DFT results

[PET-OMat-S+D3(BJ) (machine-learned potential)] Ca2PI (R-3m), -2.4% biaxial strain in the (11-20) plane: average volume per atom = 27.5 A^3/atom; vs measured: unstrained Ca2PI (R-3m): volume 29.75 Å³/atom (diffraction)
[GGA-PBEsol] Ag3Au (Fm-3m): average volume per atom = 16.8 A^3/atom
[r²SCAN] B2 MgAu (Pm-3m): average volume per atom = 17.4 A^3/atom; vs measured: volume 17.48 Å³/atom (diffraction)
[SevenNet-l3i5 (machine-learned potential)] antifluorite Rb2Se (Fm-3m): average volume per atom = 44.7 A^3/atom; vs measured: volume 42.97 Å³/atom (diffraction)
[DFT-LDA] RbAg3Cl4 (Pm-3m): average volume per atom = 22.1 A^3/atom
[GGA-PBE] zincblende CuCl (F-43m): average volume per atom = 20.1 A^3/atom; vs measured: volume 19.90 Å³/atom (diffraction)
[PBE+D3] wurtzite BP: average volume per atom = 11.6 A^3/atom; vs measured: BP (F-43m): volume 11.77 Å³/atom (diffraction)
[GGA-PBEsol] CoTi2 (Fm-3m): average volume per atom = 15.5 A^3/atom; vs measured: CoTi2 (Fd-3m): volume 12.70 Å³/atom (diffraction)
[SevenNet-0 (machine-learned potential)] NaAsCO (R3m) (remark: doubtful: it relaxed to a cell whose proportions differ from the given one's by over 8%): average volume per atom = 36.5 A^3/atom
[GGA-PBE] MoTiN2 (R3m): average volume per atom = 12.2 A^3/atom
[GGA-PBE] ordered Si0.5Ge0.25Sn0.25 (P-4m2), -0.5% biaxial strain in the (001) plane: average volume per atom = 24.7 A^3/atom
[r²SCAN] alpha-Pt2Si, at 6 GPa: average volume per atom = 15.1 A^3/atom; vs measured: Pt2Si (I4/mmm) at ambient pressure: volume 15.49 Å³/atom (diffraction)
[SCAN] LiCo2Ge (Fm-3m): average volume per atom = 10.5 A^3/atom; vs measured: volume 11.41 Å³/atom (diffraction)
[GGA-PBE] GaN: average volume per atom = 12.2 A^3/atom; vs measured: volume 11.52 Å³/atom (diffraction)
[PBE+D4] zincblende BeS (F-43m), at 6 GPa: average volume per atom = 13.3 A^3/atom
[GGA-PBEsol] LiBGeO4 (I-4), at 1.5 GPa: average volume per atom = 9.9 A^3/atom; vs measured: LiBGeO4 (I-4) at ambient pressure: volume 9.99 Å³/atom (diffraction)
[PET-MAD-S 1.6 (machine-learned potential)] NbRuPtTi (P4mm): average volume per atom = 15.6 A^3/atom
[GGA-PBEsol] B2 WMo (Pm-3m): average volume per atom = 15.5 A^3/atom
[SevenNet-0 (machine-learned potential)] CoNi3Al4 (Im-3m): average volume per atom = 11.9 A^3/atom
[PBE+D3(BJ)] rock-salt CaO (Fm-3m), at 20 GPa: average volume per atom = 12.0 A^3/atom; vs measured: CaO (Fm-3m) at ambient pressure: volume 13.97 Å³/atom (293 K, diffraction)
[GGA-PBEsol] AlN, +1.5% biaxial strain in the (0001) plane: average volume per atom = 10.7 A^3/atom; vs measured: unstrained AlN (P63mc): volume 10.43 Å³/atom (diffraction)
[PET-OMAD-S (machine-learned potential)] antifluorite Na2Se (Fm-3m), -3% uniaxial strain along [001]: average volume per atom = 25.6 A^3/atom; vs measured: unstrained Na2Se (Fm-3m): volume 26.31 Å³/atom (diffraction)
[TPSS] Al3P2As (Imm2): average volume per atom = 21.5 A^3/atom
[PET-OMat-S (machine-learned potential)] fcc Ti: average volume per atom = 17.2 A^3/atom; vs measured: Ti (P63/mmc): volume 17.66 Å³/atom (diffraction)
[GGA-PBEsol] NaCl: average volume per atom = 21.8 A^3/atom; vs measured: volume 22.42 Å³/atom (295 K, diffraction)
[WC] Li (Fm-3m): average volume per atom = 20.0 A^3/atom; vs measured: volume 21.35 Å³/atom (diffraction)
[PET-OMat-S (machine-learned potential)] TiAl2 (P-3m1): average volume per atom = 16.6 A^3/atom; vs measured: TiAl2 (Cmmm): volume 16.09 Å³/atom (diffraction)
[r²SCAN+D3(BJ)] NbC2 (P6/mmm): average volume per atom = 8.9 A^3/atom
[DFT-LDA] ordered Sc0.75In0.25N (R-3m): average volume per atom = 11.3 A^3/atom
[GGA-PBEsol] zincblende CdS (F-43m): average volume per atom = 24.7 A^3/atom; vs measured: volume 24.81 Å³/atom (diffraction)
[GGA-PBEsol] CrB-type NiB: average volume per atom = 7.8 A^3/atom; vs measured: volume 8.02 Å³/atom (diffraction)
[EAM (force field)] AlCu (P63/mmc) (remark: doubtful: it relaxed to a cell whose proportions differ from the given one's by over 8%): average volume per atom = 14.4 A^3/atom; vs measured: AlCu (C2/m): volume 14.03 Å³/atom (diffraction)